Computed values

Q: What does PBEsol give for SnGeSi₂O₈ in Imm2, No. 44 (-2% equibiaxial strain in (010))?
A: The theoretical VBM–CBM gap is 3.18 eV.

Q: What does HSE06@PBE give for Al₃Ga₃P₄As₂ in Pmm2, No. 25 (uniaxial strain ε = -1% along [010])?
A: The theoretical VBM–CBM gap is 2.02 eV.

Q: What does r2SCAN give for MoCrN₂ in P3̄m1, No. 164 (pressure: 2 GPa) (remark: doubtful)?
A: The theoretical VBM–CBM gap is 0.00 eV.

Task: estimate the HSE06 result for HfGeTi₂O₈ in P422, No. 89.
Answer: theoretical VBM–CBM gap 1.66 eV

Task: estimate the PBE result for NbTaLi₂O₆ in C2, No. 5.
Answer: theoretical VBM–CBM gap 3.73 eV

Task: estimate the LDA result for alpha-GeS.
Answer: theoretical VBM–CBM gap 0.96 eV
When it is measured, the band gap is 1.8 eV (300 K).

Task: estimate the HSE06@PBE result for B4 MgO (-1% equibiaxial strain in (101̄0)).
Answer: theoretical VBM–CBM gap 5.01 eV
Measurements on unstrained MgO (rocksalt, Fm-3m) find a band gap of 7.67 eV (direct).

Q: What does r2SCAN give for In₆N₅P in P3m1, No. 156?
A: The theoretical VBM–CBM gap is 0.00 eV.

Task: estimate the r2SCAN result for a 2D form of BiOBr.
Answer: theoretical VBM–CBM gap 2.86 eV

Task: estimate the PBEsol result for Cs₂SiF₆ in Fm3̄m, No. 225.
Answer: theoretical VBM–CBM gap 7.20 eV

Q: What does PBE give for Co₃RuSi₈ in C2/m, No. 12 (pressure: 5 GPa)?
A: The theoretical VBM–CBM gap is 0.00 eV.

Q: What does PBE give for SnHfCa₂O₆ in I4/m, No. 87?
A: The theoretical VBM–CBM gap is 3.95 eV.

Task: estimate the r2SCAN result for Ta₂HfO₆ in P3̄m1, No. 164 (in the HfZr₂O₆ lattice).
Answer: theoretical VBM–CBM gap 0.00 eV

Q: What does HSE06@PBE give for PbSnCaCl₆ in P312, No. 149 (-2.4% equibiaxial strain in (0001))?
A: The theoretical VBM–CBM gap is 3.90 eV.

Q: What does HSE06@PBE give for CdMgTe₂ in P3m1, No. 156 (pressure: 8 GPa)?
A: The theoretical VBM–CBM gap is 2.65 eV.

Task: estimate the r2SCAN result for SrHfO3 in Imma.
Answer: theoretical VBM–CBM gap 4.57 eV
When SrHfO3 (cubic perovskite, Pm-3m) is measured, the band gap is 6.1 eV.

Task: estimate the r2SCAN result for VTa₂ZrN₄ in Cmmm, No. 65 (pressure: 3 GPa).
Answer: theoretical VBM–CBM gap 0.00 eV

Q: What does r2SCANh give for AlGa₂N₃ in P6₃mc, No. 186?
A: The theoretical VBM–CBM gap is 3.74 eV.
In experiments on AlGa2N3 (alloy, P63mc), the band gap is 4.09 eV (film, photoluminescence peak).

Task: estimate the HSE06 result for Cd₃Mg₅S₈ in Cmm2, No. 35.
Answer: theoretical VBM–CBM gap 3.45 eV

Task: estimate the PBE result for ZnCd₃S₂Se₂ in Pm, No. 6 (uniaxial strain ε = -1.5% along [010]).
Answer: theoretical VBM–CBM gap 0.56 eV

Task: estimate the HSE06@PBE result for Ge₃SiO₈ in P2/m, No. 10 (uniaxial strain ε = +0.8% along [001]).
Answer: theoretical VBM–CBM gap 3.66 eV

Task: estimate the PBE result for PtBi2 in Pa-3 (on the lattice of PtSb2).
Answer: theoretical VBM–CBM gap 0.00 eV
In the lab, unstrained PtBi2 (Pa-3) shows a band gap of 0 eV (a metal, no gap).

Task: estimate the B3LYP result for InKF₄ in I4̄m2, No. 119.
Answer: theoretical VBM–CBM gap 6.49 eV

Task: estimate the GW (G0W0 from LDA) result for 1T-SnSe₂ in P3̄m1, No. 164 (-1% equibiaxial strain in (0001)).
Answer: theoretical VBM–CBM gap 0.80 eV
As measured, unstrained SnSe2 (1T layered hexagonal (trigonal), P-3m1) has a band gap of 1.0 eV (optical absorption).

Q: What does PBE give for ScAlN2 in P3m1 (on the lattice of AlGaN2)?
A: The theoretical VBM–CBM gap is 3.04 eV.

Q: What does GW (G0W0 from PBE) give for ZnTe in F-43m (+1.5% biaxial strain in the (001) plane)?
A: The theoretical VBM–CBM gap is 2.11 eV.
In experiments on unstrained ZnTe (F-43m), the band gap is 2.26 eV.

Task: estimate the HSE06@PBE result for rock-salt PbTe in Fm-3m.
Answer: theoretical VBM–CBM gap 0.98 eV
As measured, it has a band gap of 0.3 eV (298 K).

Q: What does PBEsol give for AlGa₃Sb₄ in Cm, No. 8 (Cm chemical order, 46% hetero-pairs)?
A: The theoretical VBM–CBM gap is 0.31 eV.

Task: estimate the PBE result for BeNaAs in P6₃/mmc, No. 194 (initial space group P63mc).
Answer: theoretical VBM–CBM gap 1.29 eV

Q: What does GFN1-xTB (tight binding) give for MoSi₇C₈ in R3m, No. 160 (pressure: 6 GPa)?
A: The theoretical VBM–CBM gap is 0.00 eV.

Task: estimate the PBEsol result for NbScO₄ in P4̄m2, No. 115 (pressure: 20 GPa).
Answer: theoretical VBM–CBM gap 1.77 eV
Measurements on NbScO4 (monoclinic wolframite-type, P2/c) at ambient pressure find a band gap of 4.8 eV (powder, UV-vis diffuse reflectance).

Task: estimate the HSE06@PBE result for Al₂O₃ in Fdd2, No. 43.
Answer: theoretical VBM–CBM gap 6.16 eV
Experiment gives Al2O3 (sapphire, R-3c) a band gap of 9.0 eV.